| formula | space group | theory | highest atomic fraction in aqueous or gaseous species (excluding O and H atoms) at pH 0 over the potential range 1.23 to 1.8 V [%] | volume ratio of oxygen-containing solid products to the parent phase at its least stable potential between 1.23 and 1.8 V at pH 0 | maximum Pourbaix decomposition energy at pH 0 from 1.23 to 1.8 V [eV/atom] |
|---|---|---|---|---|---|
| SnMnO₄ | #13 | a Pourbaix diagram (r2SCAN+rVV10, with tabulated energies of ions and oxides) | 50 | 0.6 | 0.16 |
| ilmenite-type MnSnO3 | R-3 | a Pourbaix diagram (r2SCAN+U, with tabulated energies of ions and oxides) | 50 | 0.6 | 0.56 |
| CoSnO3 | R-3 | a Pourbaix diagram (r2SCAN+U, with tabulated energies of ions and oxides) | 50 | 0.6 | 0.26 |
| Pa₂NiO₆ | #136 | a Pourbaix diagram (r2SCAN+U, with tabulated energies of ions and oxides) | 100 | 0.0 | 0.21 |
| WHfNiO₆ | #102 | a Pourbaix diagram (r2SCAN+U, with tabulated energies of ions and oxides) | 67 | 0.5 | 0.14 |
| CoNbO4 | I41md | a Pourbaix diagram (r2SCAN+U, with tabulated energies of ions and oxides) | 50 | 0.7 | 0.18 |
| Sn₂MnO₆ | #113 | a Pourbaix diagram (r2SCAN+U, with tabulated energies of ions and oxides) | 33 | 0.7 | 0.12 |